- hexagonal La₂O₃: PET-OMat-S (machine-learned potential) volume 16.6 Å³ per atom; vs expt.: La2O3 (Ia-3): volume = 18.62 Å³/atom (diffraction)
- Si₇C (No. 115), -0.5% biaxial strain in the (001) plane: MS1 volume 17.3 Å³ per atom
- Rb₂Zn₂OSe₂ (No. 12): LDA hole mass (harmonic mean over directions) 0.544 m_e
- rutile GeO₂, +3% shear strain between [001] and [110]: SevenNet-l3i5+D3(BJ) (machine-learned potential) energy relative to the unstrained cell 3.674 meV/atom, shear stress 4.108 GPa
- Sr₂FeO₂F₂ (No. 139), -3.6% uniaxial strain along [110]: r2SCAN lattice constant a 3.942 Å, lattice constant c 13.01 Å, density 4.950 g/cm³, mean distance to the nearest neighbour 2.254 Å, shortest distance from F to its first shell of neighbours 2.466 Å, longest distance from F to its first shell of neighbours 2.847 Å
- Ba₄HfSnO₈ (No. 65): r2SCAN formation energy -3.09 eV per atom
- CsGaC2S6 (R-3): PBEsol elastic Debye temperature 232.0 K
- high-temperature Ru₂Ge₃, +3% biaxial strain in the (001) plane, other dimensions held: PET-OMat-S (machine-learned potential) lowest optical phonon at the zone centre (negative if imaginary) -32.52 cm⁻¹
- Cu3Au-type Mn₃Ge, +1% biaxial strain in the (001) plane: HSE06 (remark: doubtful; without LO-TO splitting) highest zone-center phonon 225 cm⁻¹
- TiNiCuAl (No. 216), at 8 GPa: BEEF-vdW (remark: without LO-TO splitting) highest zone-center phonon 324 cm⁻¹
- Ni8SnGe (C2/m), on the lattice of Pd8SnGe: BEEF-vdW magnetic moment 0.21 μB per atom
- ordered In₀.₅Ga₀.₅N (No. 115), -2% biaxial strain in the (100) plane: PET-OMat-S (machine-learned potential) volume 13.4 Å³ per atom